{"formula": "trigonal As2 Mo1 Nb1", "sg": "P-3m1", "xc": "GGA-PBE", "density of states within about 0.4 eV of the Fermi energy [states/eV per atom]": 0.461}
{"formula": "orthorhombic Ge1 Ni1 Pd1 Si1", "sg": "Pmc2_1", "case": "(010) surface, 17.7 Å film", "xc": "GGA-PBEsol", "mean nearest-neighbour distance [Å]": 2.351, "film thickness measured between the outermost atomic centers [Å]": 16.54, "closest atom–atom distance [Å]": 2.286}
{"formula": "ferroelectric LiTaO3", "sg": "R3c", "case": "Mn substitutional on Li (Mn_Li), 1 in 8", "xc": "optB88-vdW", "remark": "doubtful: the moment doesn't fit the electron count, so bands are partly filled on this k-mesh", "calculated largest eigenvalue gap in the neighborhood of the Fermi level [eV]": 1.569, "calculated E_LUMO − E_HOMO [eV]": 0.000, "experiment": "undoped LiTaO3 (R3c): band gap 4.8 eV (powder, UV-vis diffuse reflectance)"}
{"formula": "trigonal Mo1 Se1 Te3 W1", "sg": "P3m1", "case": "Bi substitutional on Te (Bi_Te) (site 1 of 3), 1 in 12", "xc": "r²SCAN", "calculated largest eigenvalue gap in the neighborhood of the Fermi level [eV]": 0.468, "calculated E_LUMO − E_HOMO [eV]": 0.000}
{"formula": "orthorhombic C2 Ge1 Si3", "sg": "C222_1", "xc": "HSE06@PBE", "calculated lowest direct bandgap [eV]": 1.004}
{"formula": "monoclinic Pb7 Pt2 Sn1", "sg": "Cm", "case": "Sb substitutional on Pb (Sb_Pb) (site 5 of 5), 14.3% Sb", "xc": "GGA-PBEsol", "a-axis length [Å]": 9.476, "cell length b [Å]": 9.315, "cell parameter along the c axis [Å]": 5.916, "mean dopant–neighbour distance over the 13 closest atoms [Å]": 3.410, "ΔV_atom/V_atom [%]": -1.096}
{"formula": "tetragonal Al1 Ga1 Se4 Zn1", "sg": "I-4", "xc": "GGA-PBE", "calculated largest eigenvalue gap in the neighborhood of the Fermi level [eV]": 1.982, "calculated E_LUMO − E_HOMO [eV]": 1.982}
{"formula": "monoclinic Co3 Mo3 Si2 Sn2", "sg": "Pm", "xc": "r²SCAN", "crystallographic density Dx [g/cc]": 8.276, "mean nearest-neighbour distance [Å]": 2.369, "a-axis length [Å]": 6.264, "cell length b [Å]": 3.591, "cell parameter along the c axis [Å]": 6.764, "β (conventional cell) [°]": 90.31}